Simulation summary

PET-OMAD-S (machine-learned potential) gives AlGaPAs in R3m (+0.5% biaxial strain in the (11-20) plane) a volume per atom of 21.7 A^3/atom.
PBEsol predicts that Cr2SbTe in P-6m2 (+2.4% biaxial strain in the (0001) plane) has a volume per atom of 20.7 A^3/atom.
PBEsol predicts that SnNb2WS8 in C2/m has a volume per atom of 20.9 A^3/atom.
rigid-ion Morse (force field) gives ZrMnO3 in R3c a volume per atom of 12.4 A^3/atom.
LAK gives c-HfO2 (at 16 GPa) a volume per atom of 10.3 A^3/atom. When HfO2 (Fm-3m) at ambient pressure is measured, the volume is 11.15 Å³/atom (diffraction).
PBE predicts that alpha-Fe has a volume per atom of 11.3 A^3/atom. Experiment gives it a volume of 11.78 Å³/atom (diffraction).
r2SCAN+rVV10 gives Cd4SeSTe2 in P4/mmm a volume per atom of 24.6 A^3/atom.
r2SCAN predicts that fcc Pt has a volume per atom of 15.3 A^3/atom. When it is measured, the volume is 15.09 Å³/atom (diffraction).
PET-OMAD-S+D3(BJ) (machine-learned potential) predicts that La2TaSbO8 in Cm has a volume per atom of 13.8 A^3/atom.
rigid-ion Morse (force field) predicts that MgZn4O5 in I-4m2 (-2.25% uniaxial strain along [001]) has a volume per atom of 11.7 A^3/atom.
SevenNet-l3i5+D3(BJ) (machine-learned potential) gives Ge2SiN4 in P21/m (-0.8% biaxial strain in the (010) plane) a volume per atom of 11.6 A^3/atom.
SevenNet-l3i5 (machine-learned potential) predicts that Al10WTa in P312 (-1.2% uniaxial strain along [11-20]) has a volume per atom of 15.7 A^3/atom.
PBE gives Mg10GaBi in C2 a volume per atom of 23.0 A^3/atom.
PBEsol gives LaTeCl in P4/nmm a volume per atom of 27.4 A^3/atom.
PBEsol+D3 gives Ga3P2As in P3m1 a volume per atom of 21.0 A^3/atom.
PBEsol gives BiNb3 in Pm-3n a volume per atom of 18.8 A^3/atom.
PBE+D3(BJ) predicts that Hf2S3Se in P3m1 (remark: doubtful) has a volume per atom of 22.3 A^3/atom.
MACE-MPA-0 (machine-learned potential) predicts that CoMnSc12Te4 in P-62m (+2.25% biaxial strain in the (0001) plane) has a volume per atom of 22.6 A^3/atom.
PBEsol gives Pt4GeSi3 in R3m a volume per atom of 15.0 A^3/atom.
r2SCAN+rVV10 predicts that TiHfS4 in P-3m1 has a volume per atom of 20.8 A^3/atom.
PBEsol gives La2FeAlO6 in P4/mmm (remark: doubtful) a volume per atom of 10.7 A^3/atom.
PET-OMAD-S (machine-learned potential) predicts that TiZrSe4 in P-4m2 (at 2 GPa) has a volume per atom of 21.5 A^3/atom. In the lab, TiZrSe4 (P2/m) at ambient pressure shows a volume of 23.13 Å³/atom (diffraction).
PBE+D3(BJ)+SOC gives Au7Ag in Pmmm (-0.75% uniaxial strain along [001]) a volume per atom of 17.1 A^3/atom.
PBE+D3(BJ) gives ReTiS2Se2 in Pm (+2% biaxial strain in the (001) plane) a volume per atom of 19.3 A^3/atom.